Simulation summary

Compound & Symmetry & Case & measured & Functional & Atomic volume [Å³ per atom] \\
\hline
Cd6 S1 Se3 Te2 & P3m1, No. 156 & - & - & DFT-LDA & 29 \\
BeZnSe2 & P3m1 & - & - & DFT (PBEsol) & 20 \\
VW7N8 & P3m1 & +1.5% uniaxial strain along [0001] & - & DFT (PBEsol) & 10 \\
Bi1 Ge1 Sb1 Te4 & C2/m, No. 12 & -0.5% biaxial strain in the (010) plane & - & DFT (PBEsol) & 29 \\
Ge1 O8 Zr3 & Immm, No. 71 & +1% uniaxial strain along [010] & unstrained Ge1 O8 Zr3 (I-42m): volume 10.91 Å³/atom (diffraction) & DFT (PBE) & 12 \\
Ba2BiTaO6 & R-3 & +2% biaxial strain in the (0001) plane & - & DFT (PBE) & 17 \\
Al5 As7 Ga1 In1 & Cm, No. 8 & -2% uniaxial strain along [010] & - & DFT (PBE) & 24 \\
GeSi7 & Cm & at 1 GPa & - & GFN1-xTB (tight binding) & 22 \\